With PBE+D3(BJ), we obtain for Al2SeS in P3m1 (ε_biax = +1.6% in the (0001) plane) a volume of 23.4 Å³ per atom.
Calculations on α-cristobalite SiO2 in P41212 (+3% biaxial strain in the (110) plane) with DFT-LDA yield a volume of 14.8 Å³ per atom. As measured, unstrained SiO2 (P41212) has a volume of 14.35 Å³/atom (diffraction).
Calculations on ZrHfS4 in P-4m2 with DFT (PBE) yield a mean electron mass of 0.52 electron masses.
With PBE+U, we obtain for Fe4Sm2Ba2O11 in Cmmm an energy of formation of -2.59 eV per atom.
With DFT (PBE), we obtain for TiIn in P4/mmm a volume of 19.2 Å³ per atom.
Calculations on zinc germanium nitride in R3m with PBE0 yield a theoretical band gap of 1.03 eV. As measured, ZnGeN2 (Pna21) has a band gap of 3.3 eV (approximate value).
Calculations on In6PAs3Sb2 in P3m1 (ε_biax = +1.2% in the (0001) plane) with DFT (PBE) yield a lattice constant a of 4.113 Å, a lattice constant c of 20.77 Å, a density of 6.484 g/cm³, a mean distance to the nearest neighbour of 2.874 Å and a strain normal to the (0001) plane of -1.341 %.
With DFT (PBE), we obtain for FeNi in P4/nmm (ε_biax = -2% in the (110) plane) (remark: doubtful) a shortest distance from Fe to its first shell of neighbours of 2.463 Å.